Calculated properties

orthorhombic perovskite lanthanum scandate; HSE06; calculated least direct gap: 5.85 eV [expt.: band gap = 6.0 eV (onset of optical conductivity)]
yttrium oxysulfate [#15]; r2SCAN+D4; calculated band gap: 5.90 eV
CuAl3P2S2 [Pmn21]; r²SCAN; energy of formation: -0.81 eV per atom
RbI3 [C2/m]; rev-vdW-DF2; energy of formation: -0.76 eV per atom [expt.: RbI3 (Pnma): formation enthalpy = -82.8 kcal/mol (298 K)]